DFT results

[PBE] NiPdCoFe (Pmmm), -3% biaxial strain parallel to (100): net spin moment = 1.4 μB/atom [expt.: unstrained NiPdCoFe (alloy, Fm-3m): saturation moment per atom 1.453 μB (50 K, isothermal magnetization)]
[PBE] manganese ditelluride (Fd-3m): net spin moment = 1.0 μB/atom
[LDA] RuCo (R-3m): net spin moment = 0.0 μB/atom
[LDA] B20 manganese silicide, -2.25% (001) biaxial strain, out-of-plane dimension fixed: net spin moment = 0.2 μB/atom [expt.: unstrained MnSi (B20, P213): saturation moment per atom 0.2 μB (spontaneous moment per Mn; helimagnetic in zero field)]
[r²SCAN] Ag2Mn3VO8 (R-3m): net spin moment = 0.9 μB/atom
[PBE] CrTi2N3 (Immm): net spin moment = 0.3 μB/atom
[PBEsol] HfTi2VO8 (P2), -0.8% biaxial strain in the (010) plane: net spin moment = 0.1 μB/atom
[PBE] Fe13Co3 (P4/mmm): net spin moment = 2.3 μB/atom